First-principles data

When a sheet of HfS2 is calculated with DFT (PBE), the calculated band gap is 1.34 eV. When unstrained Au0.5Pt0.5 (alloy) is measured, the band gap is 0 eV (metallic, no gap). We ran DFT (r2SCAN) on PtAu in P-6m2 ((0001) in-plane biaxial strain of +0.75%) and found that its calculated band gap is 0.00 eV. We ran DFT (PBEsol) on TiC in P6$_{3}$/mmc and found that its calculated band gap is 0.00 eV. We ran LAK on ZrTaC$_{2}$ in Pmm2 (-2.25% biaxial (001) strain at constant perpendicular cell length) and found that its calculated band gap is 0.00 eV. We ran DFT (PBE) on TiSiC$_{2}$ in P3m1 (-0.8% strain applied along the [1-100] axis) and found that its calculated band gap is 0.92 eV. Experimentally, MgZnO2 (alloy, P63mc) has a band gap of 4.5 eV (film). When MgZnO$_{2}$ in P3m1 (+1.5% biaxial (0001) strain at constant perpendicular cell length) is calculated with DFT (r2SCAN), the calculated band gap is 2.17 eV. In experiments on unstrained MoN (P63mc), the band gap is 0 eV (a metal, no gap). We ran DFT (LDA) on delta-MoN in P6$_{3}$mc (+1.6% biaxial (0001) strain at constant perpendicular cell length) and found that its calculated band gap is 0.00 eV. When cubic pyrochlore Pb$_{2}$Ta$_{2}$O$_{7}$ (at p = 12 GPa) is calculated with AM05, the calculated band gap is 1.43 eV.